Simulation summary

We ran r²SCAN on MoPt2Si3 in Pmc21 and found that its lattice parameter a is 3.495 Å, its cell length b is 9.201 Å, its unit cell dimension c is 5.499 Å, its mass density is 10.71 g cm⁻³, its avg. NN distance rNN is 2.436 Å and its average distance d_avg from Mo to the 10 nearest atoms is 2.670 Å. Experiment gives it a = 3.484, b = 9.151, c = 5.482 Å (293 K, diffraction, on the paper's own axes).
When cubic CaRa2SeO6(110) in Fm-3m (slab thickness = 8.8 Å) is calculated with HSE06, the ionisation energy is 5.87 eV.
When a neutral boron interstitial defect (B_i) in tetragonal Mg3CaBa2 in P4/mmm (24 atoms per supercell) is calculated with PBEsol, the electronic density of states near the Fermi level (within about 0.4 eV) is 0.923 states/eV per atom.
When tetragonal Ru4YP2(001) in P42/mnm (slab thickness = 9.4 Å) is calculated with PET-MAD-S 1.6 (machine-learned potential), the surface formation energy is 2.34 J m⁻².
When hexagonal Hg2Yb(11-20) in P6/mmm (slab thickness = 9.7 Å) is calculated with HSE06, the calculated electronic band gap is 0.00 eV.
We ran r²SCAN on rhombohedral Ni3PtFe4(11-20) in R3m (slab thickness = 3.8 Å) (remark: doubtful: the cells may differ in a second way, such as a distortion that only some of them made, so their differences needn't come from the stated change) and found that its magnetization M is 1.88 μB/atom.
We ran PBEsol on monoclinic Sn2Ag4La3Ge2(110) in C2/m (slab thickness = 12.9 Å) and found that its vacuum work function is 3.50 eV.
When orthorhombic Ru2FeSc3Si3 in Amm2 is calculated with PET-OMat-S (machine-learned potential), the compression modulus is 142 GPa.
We ran r²SCAN on tetragonal CoRuSc4 in I422 and found that its calculated electronic band gap is 0.00 eV.
We ran HISS+SOC on monoclinic ordered ScNbFeSi0.5Ge1.5 in Cm and found that its calculated electronic band gap is 0.00 eV.
We ran r²SCAN on Zr2AgIn in I4/mmm and found that its electronic density of states near the Fermi level (within about 0.4 eV) is 0.910 states/eV per atom.
When Mg2NiAg in P4/mmm is calculated with PBEsol+DMFT, the largest paramagnetic-state d-shell local moment at long times is 0.084 μ_B and the largest unscreened (instantaneous) d-shell local moment is 0.866 μ_B.